{"compound": "β-K2Te2", "space_group": "P63/mmc", "lab value": "volume = 42.70 Å³/atom (diffraction)", "method": "r2SCAN+rVV10", "mean atomic volume [Å3/atom]": 40.6}
{"compound": "NaCo2AuO4", "space_group": "P-6m2", "method": "r2SCAN+U", "mean atomic volume [Å3/atom]": 10.2}
{"compound": "MgPt2Al2", "space_group": "P-3m1", "method": "GGA-PBE", "mean atomic volume [Å3/atom]": 17.1}
{"compound": "LaOsH9", "space_group": "P-6m2", "method": "r²SCAN", "mean atomic volume [Å3/atom]": 7.9}
{"compound": "Sc4Zr4Pt7Cu", "space_group": "P4/mmm", "system": "non-spin-polarized", "method": "r²SCAN", "mean atomic volume [Å3/atom]": 18.0}
{"compound": "TaSbO4", "space_group": "Pna21", "lab value": "TaSbO4 (Pnna): volume = 13.37 Å³/atom (diffraction)", "method": "r2SCAN+rVV10", "mean atomic volume [Å3/atom]": 13.3}
{"compound": "Ti4NbTc", "space_group": "C2/m", "method": "GGA-PBEsol", "mean atomic volume [Å3/atom]": 16.1}
{"compound": "Os2GaP", "space_group": "P21", "system": "non-spin-polarized", "method": "r²SCAN", "mean atomic volume [Å3/atom]": 14.2}
{"compound": "Na2CuAs", "space_group": "Cmcm", "method": "r²SCAN", "mean atomic volume [Å3/atom]": 20.8}
{"compound": "TlInCl2", "space_group": "P21/m", "method": "r2SCAN+rVV10", "mean atomic volume [Å3/atom]": 28.9}
{"compound": "RbPd4H3", "space_group": "P4/mmm", "method": "GGA-PBEsol", "mean atomic volume [Å3/atom]": 14.7}
{"compound": "LiAlS2 (lithium aluminum disulfide)", "space_group": "P2/m", "method": "r²SCAN", "mean atomic volume [Å3/atom]": 19.0}
{"compound": "HfH", "space_group": "R-3m", "method": "r²SCAN", "mean atomic volume [Å3/atom]": 12.6}
{"compound": "SrMg4Ga", "space_group": "Cmcm", "method": "r²SCAN", "mean atomic volume [Å3/atom]": 25.1}
{"compound": "CsRb2", "space_group": "P63/mmc", "method": "r²SCAN", "mean atomic volume [Å3/atom]": 104.2}
{"compound": "NaLi3MoO5", "space_group": "Cc", "method": "r2SCAN+rVV10", "mean atomic volume [Å3/atom]": 9.8}